Simulation summary

When InAlO3 [Cm] (+0.8% biaxial strain in the (010) plane) is calculated with GGA-PBEsol, the theoretical Eg (direct) is 2.016 eV. We ran GW (G0W0 from PBE) on YAl3O6 [R3] and found that its theoretical Eg (direct) is 7.490 eV. Experimentally, unstrained MgSnN2 (alloy, Fm-3m) has a band gap of 2.3 eV. We ran PBEsol+D3 on magnesium tin nitride (MgSnN2) [P3m1] (on the lattice of MgGeN2) and found that its theoretical Eg (direct) is 0.146 eV. In the lab, unstrained Cd2ZnSe3 (alloy, P63mc) shows a band gap of 1.99 eV (295 K, photoluminescence). We ran r²SCAN on Cd2ZnSe3 [P3m1] (+1.5% biaxial strain in the (11-20) plane) and found that its theoretical Eg (direct) is 1.034 eV.